tetragonal perovskite BTO was studied in GGA-PBEsol (remark: without LO-TO splitting), where its maximum zone-center phonon frequency (no LO-TO splitting) equals 523 1/cm. In the lab, it shows a highest zone-centre phonon of 515 cm⁻¹ (single crystal, Raman).
Cd4Zn2S5Te (space group P3m1) (at 2 GPa) was studied in PET-OMAD-S (machine-learned potential) (remark: without LO-TO splitting), where its maximum zone-center phonon frequency (no LO-TO splitting) equals 337 1/cm.
2H-gallium(III) phosphide (+1.5% (11-20) biaxial strain) was studied in GGA-PBEsol (remark: without LO-TO splitting), where its maximum zone-center phonon frequency (no LO-TO splitting) equals 352 1/cm. Measurements on unstrained GaP (zinc blende, F-43m) find a highest zone-centre phonon of 367 cm⁻¹ (Raman spectroscopy).
Within DFT-LDA, rock salt tin(II) telluride (space group No. 225) (remark: without LO-TO splitting) is found to have a maximum zone-center phonon frequency (no LO-TO splitting) of 39 1/cm. Experiment gives SnTe (Fm-3m) a zone-centre TO phonon of 3.2 meV (rock salt, 4 K).
Within PET-OMat-S (machine-learned potential), V2NdPbO5 (space group No. 123) (remark: without LO-TO splitting) is found to have a maximum zone-center phonon frequency (no LO-TO splitting) of 527 1/cm.
B1 scandium arsenide (biaxially strained by +2% in the (001) plane, cell otherwise fixed) was studied in DFT-LDA (remark: without LO-TO splitting), where its maximum zone-center phonon frequency (no LO-TO splitting) equals 258 1/cm.
ZnCdSSe (space group No. 156) (at a pressure of 2 GPa) was studied in PET-OMAD-S (machine-learned potential) (remark: without LO-TO splitting), where its maximum zone-center phonon frequency (no LO-TO splitting) equals 329 1/cm.
Ga4P2AsSb (space group No. 25) was studied in SevenNet-l3i5 (machine-learned potential) (remark: without LO-TO splitting), where its maximum zone-center phonon frequency (no LO-TO splitting) equals 326 1/cm.
Ga3InSe3S (space group No. 156) (biaxially strained by +2% in the (0001) plane, cell otherwise fixed) was studied in PBE+D3(BJ) (remark: without LO-TO splitting), where its maximum zone-center phonon frequency (no LO-TO splitting) equals 299 1/cm.
Within GGA-PBEsol, TiMg4SiO8 (space group No. 216) (remark: without LO-TO splitting) is found to have a maximum zone-center phonon frequency (no LO-TO splitting) of 802 1/cm.
Within GGA-PBEsol, AlGa3Sb2As2 (space group No. 115) (remark: without LO-TO splitting) is found to have a maximum zone-center phonon frequency (no LO-TO splitting) of 350 1/cm.
potassium chromate(VI) (K2CrO4) (space group No. 63) (cell parameters taken from Ag2CrO4) was studied in r²SCAN (remark: without LO-TO splitting), where its maximum zone-center phonon frequency (no LO-TO splitting) equals 1067 1/cm.
tantalum phosphide (TaP) (space group No. 109) was studied in GGA-PBE (remark: without LO-TO splitting), where its maximum zone-center phonon frequency (no LO-TO splitting) equals 404 1/cm. As measured, it has a highest zone-centre phonon of 411 cm⁻¹ (single crystal, Raman at room temperature).
HgCdSSe (space group No. 160) was studied in revPBE+D3(BJ) (remark: without LO-TO splitting), where its maximum zone-center phonon frequency (no LO-TO splitting) equals 263 1/cm.
CoAgTe4 (space group P21/c) was studied in PET-OMat-S (machine-learned potential) (remark: without LO-TO splitting), where its maximum zone-center phonon frequency (no LO-TO splitting) equals 208 1/cm.
AuIn2Sb3 (space group No. 44) was studied in r²SCAN (remark: without LO-TO splitting), where its maximum zone-center phonon frequency (no LO-TO splitting) equals 166 1/cm.
Within GGA-PBEsol, HgMg4S5 (space group R3m) (remark: without LO-TO splitting) is found to have a maximum zone-center phonon frequency (no LO-TO splitting) of 394 1/cm.
Within PET-MAD-S 1.6 (machine-learned potential), PtGe4 (space group No. 68) (remark: without LO-TO splitting) is found to have a maximum zone-center phonon frequency (no LO-TO splitting) of 212 1/cm.
rock salt lead(II) telluride (space group No. 225) was studied in GGA-PBE (remark: without LO-TO splitting), where its maximum zone-center phonon frequency (no LO-TO splitting) equals 27 1/cm. In the lab, PbTe (Fm-3m) shows a highest zone-centre phonon of 25.81 cm⁻¹ (rocksalt, single crystal, 100 K, inelastic neutron scattering).
Within PET-OMAD-S (machine-learned potential), SnCu (space group No. 194) (cell parameters taken from AuSn) (remark: without LO-TO splitting) is found to have a maximum zone-center phonon frequency (no LO-TO splitting) of 115 1/cm.
zinc telluride (ZnTe) (space group No. 216) was studied in PET-MAD-S 1.6 (machine-learned potential) (remark: without LO-TO splitting), where its maximum zone-center phonon frequency (no LO-TO splitting) equals 180 1/cm. When it is measured, the highest zone-centre phonon is 177 cm⁻¹ (zinc blende, single crystal, 300 K, off-resonance Raman).
Within GGA-PBEsol, δ-SnAu (remark: without LO-TO splitting) is found to have a maximum zone-center phonon frequency (no LO-TO splitting) of 162 1/cm.
Within vdW-DF, Ru2YP2 (space group No. 139) (remark: without LO-TO splitting) is found to have a maximum zone-center phonon frequency (no LO-TO splitting) of 393 1/cm.
2H-WSSe (space group No. 186) (-1% (0001) biaxial strain) was studied in rev-vdW-DF2 (remark: without LO-TO splitting), where its maximum zone-center phonon frequency (no LO-TO splitting) equals 413 1/cm. When WSSe (Janus 2H-type monolayer, P3m1) is measured, the highest zone-centre phonon is 420 cm⁻¹ (monolayer, 298 K, Raman).